Simulation summary

crystal; space group; system; theory; computed band gap [eV]; experiment
strontium zirconium trioxide; #148; -; mBEEF; 5.5; -
Al₃N₂As; #36; -; DD-r²SCANH; 3.2; -
cesium hexafluorostannate(IV); #225; -; HSE06@PBE; 8.1; -
Co₂WSi₃; #115; (001) plane strained biaxially by +1.6%; HSE06; 0.8; -
MnFe₃Ni₈; #69; shear strain of +4.5% between the [001] and [010] directions; HSE06; 0.0; -
CaZnC2O6; R-3; -; DD-r²SCANH; 8.4; -
Cd₃Be₂Te₅; #44; -; HSE06; 2.2; -
scheelite-type barium molybdate(VI); #88; -; r²SCAN; 4.5; optical gap 4.47 eV (scheelite, powder, ball-milled 30 min at 850 rpm, crystallite size 27 nm, UV-Vis absorption)
NbSnS₃Se; #6; -; EV93; 0.0; -
Fe₂AlB₂; #65; parallel spins; PBEsol; 0.0; Fe2AlB2 (Cmmm): band gap 0 eV (metallic, no gap)
LiCaH₃; #221; -; PBEsol; 1.1; -
NbNO₂F₆; #12; under 1 GPa; DD-PBE0; 9.2; -
NbCo₂B₄; #71; -; HSE06; 0.0; -
Ta₄Pd₃Pt; #42; -; TPSS; 0.0; -
BeMg₂Te₂Se; #8; -; HSE12; 2.7; -
PdAgCuS4; Imma; at 6 GPa; HSE06; 0.0; -